Calculations on Sr<sub>2</sub>AuP [R3m] with LDA yield a calculated band gap of 0.4 eV.

With HSE06, we obtain for ordered Mg<sub>0.5</sub>Cd<sub>0.5</sub>Se [R3m] (-3.6% uniaxial strain along [0001], other dimensions held) a calculated band gap of 2.4 eV.

With HISS, we obtain for Pb<sub>3</sub>Sn<sub>3</sub>Se<sub>2</sub>Te<sub>4</sub> [C2/m] a calculated band gap of 0.5 eV.

As measured, unstrained CuCNS (beta, hexagonal (rhombohedral), R3m) has a band gap of 3.6 eV (powder, UV-visible absorption). Calculations on 3R beta-CuCNS (-1% uniaxial strain along [11-20]) with PBEsol+D3(BJ) yield a calculated band gap of 2.1 eV.

Calculations on Mn<sub>3</sub>ZnS<sub>2</sub>Te<sub>2</sub> [Pm] (+2.4% shear strain between [001] and [010]) with PBEsol yield a calculated band gap of 0.4 eV.

With HSE06, we obtain for BaNiCu [P-6m2] a calculated band gap of 0.0 eV.

With HSE06, we obtain for CdY2PbO6 [R3] (on the lattice of CdBi2PbO6) a calculated band gap of 2.6 eV.

Calculations on InAl<sub>2</sub>P<sub>2</sub>Sb [Imm2] with HSE06 yield a calculated band gap of 0.9 eV.